GFN1-xTB (tight binding) predicts that GeSi2 in C2/c (-2.4% biaxial strain in the (001) plane) has a strain energy E_s of 14.77 meV per atom and a direction-averaged in-plane stress σ_ip (positive for tension) of -4.458 GPa.
As measured, unstrained W (Im-3m) has a volume of 15.85 Å³/atom (298 K, diffraction). GFN1-xTB (tight binding) gives W in Im3̄m (-1.5% equibiaxial strain in (110)) a volume of 16.8 Å³ per atom.
PBE+D3(BJ) gives Al2AsSb in P3m1 a hole conductivity effective mass (directional harmonic mean) of 0.233 m_0, a G_H of 33.67 GPa, a Hill-averaged Young's modulus of 85.19 GPa, a C11 of 109.6 GPa and a C12 of 40.30 GPa.
MACE-MPA-0 (machine-learned potential) gives Zr₂AlN in P6₃/mmc a volume of 16.5 Å³ per atom.
GGA-PBEsol gives Al₃BN₄ in P4̄3m (+2.4% equibiaxial strain in (001)) (remark: without LO-TO splitting) a highest Γ-point phonon frequency of 750 cm^-1.
rev-vdW-DF2 gives CdSiSe₂ in P6̄m2 (uniaxial strain ∥ [0001]: -2%) a theoretical VBM–CBM gap of 0.00 eV.
PBE+D3(BJ) predicts that AlBN₂ in P3m1 (at 1.5 GPa) has a lattice parameter a of 2.688 angstrom, a unit-cell edge length c of 20.33 angstrom, a crystallographic density D_x of 2.578 g/cm^3, an average nearest-neighbor distance ⟨d_NN⟩ of 1.684 angstrom, a shortest B nearest-neighbour distance of 1.552 angstrom and a maximum distance from B to its first-shell neighbors of 1.584 angstrom.
Experiment gives unstrained AlF3 (R-3c) a volume of 10.90 Å³/atom (diffraction). GGA-PBEsol gives AlF3 in Pm-3m (-1.5% uniaxial strain along [001]) a volume of 11.6 Å³ per atom.
GGA-PBE gives In₅GaAs₆ in Pm (-0.75% equibiaxial strain in (010)) a maximum distance from Ga to its first-shell neighbors of 2.571 angstrom and an out-of-plane strain normal to (010) of 0.642 %.
DFT-LDA gives Ca₆SnGeO₂ in P4/mmm an enthalpy of formation of -1.76 eV/atom.
r²SCAN+rVV10 gives CoNi4Si10 in I4/mmm a volume of 12.7 Å³ per atom.
PET-MAD-S 1.6 (machine-learned potential) predicts that an isolated sheet of SnPtTe₄ has an enthalpy of formation of -0.25 eV/atom.
RPBE gives WMoO₆ in P4cc a theoretical lowest direct bandgap of 0.843 eV.
As measured, SiC (P63mc) has a formation enthalpy of -0.345 eV/atom (4H). r²SCAN gives 4H-SiC (initial symmetry P63mc) (remark: doubtful: it includes the strain energy of another functional's geometry) an enthalpy of formation of -0.36 eV/atom.
Measurements on KNbO3 (R3m) find a highest zone-centre phonon of 600 cm⁻¹ (A1(TO) frequency). GGA-PBEsol predicts that rhombohedral KNbO3 in R3m (remark: without LO-TO splitting) has a highest Γ-point phonon frequency of 568 cm^-1.
r²SCAN predicts that PtSb₂ in P3̄m1 has a density of states N(E) averaged over approximately E_F ± 0.4 eV of 0.481 states/eV per atom.
As measured, Ba2ZnWO6 (Fm-3m) has a volume of 13.37 Å³/atom (diffraction). PET-OMat-S (machine-learned potential) predicts that Ba₂ZnWO₆ in Fm3̄m has a volume of 14.1 Å³ per atom.
r²SCAN predicts that HgZn4S3Se2 in R3m (remark: doubtful: it includes the strain energy of another functional's geometry) has an enthalpy of formation of -0.75 eV/atom.
MACE-MPA-0 (machine-learned potential) gives HfZrN₂ in P4/mmm (biaxially strained by +2.4% in the (001) plane, cell otherwise fixed) a strain energy E_s of 24.74 meV per atom and a direction-averaged in-plane stress σ_ip (positive for tension) of 12.85 GPa.
MACE-MPA-0 (machine-learned potential) predicts that SrAgAs in P63/mmc (remark: without LO-TO splitting) has a highest Γ-point phonon frequency of 167 cm^-1.
DFT-LDA predicts that Au₂AgSn in P6̄m2 (biaxially strained by +2% in the (0001) plane, cell otherwise fixed) has a theoretical VBM–CBM gap of 0.00 eV.
revPBE predicts that Al₃PAs₂ in P3m1 has a polycrystalline transverse sound velocity of 3.692 km s⁻¹ and a θ_D from the mean sound velocity of 428.2 K.
PET-OMAD-S (machine-learned potential) predicts that Ga₅AlN₆ in Cm (remark: without LO-TO splitting) has a highest Γ-point phonon frequency of 713 cm^-1.
AM05 gives HgZnTe₂ in R3m a volume of 31.1 Å³ per atom.
GGA-PBEsol gives Ag₅CuSb₂ in Pm a theoretical VBM–CBM gap of 0.00 eV.
PET-MAD-S 1.6 (machine-learned potential) gives TaW₂Mo₂ in Cm a lowest optical-branch frequency at the BZ center (negative for an imaginary mode) of 126.2 cm^-1.
When unstrained ZrOS (P213) is measured, the volume is 15.40 Å³/atom (diffraction). GGA-PBEsol gives tetragonal ZrOS (-1.2% equibiaxial strain in (110)) a volume of 13.2 Å³ per atom.
GGA-PBEsol predicts that Mn₃Fe₃Ga₂ in C2/m (biaxially strained by +2.4% in the (010) plane, cell otherwise fixed) has a theoretical VBM–CBM gap of 0.00 eV.
SevenNet-l3i5 (machine-learned potential) predicts that HfTaCN in P3m1 has an enthalpy of formation of -1.13 eV/atom.
GGA-PBE gives Ir2Pd4Ge2Si in Pm an enthalpy of formation of -0.42 eV/atom.
PET-OMat-S (machine-learned potential) gives CdCrS₂ in R3m a G_H of 8.50 GPa, a Hill-averaged Young's modulus of 24.30 GPa, a C11 of 76.00 GPa, a C12 of 52.20 GPa, a C13 of 45.38 GPa and a C33 of 81.99 GPa.
Measurements on Al (Fm-3m) find a volume of 16.41 Å³/atom (diffraction). MACE-MPA-0 (machine-learned potential) predicts that face-centered cubic Al has a volume of 16.5 Å³ per atom.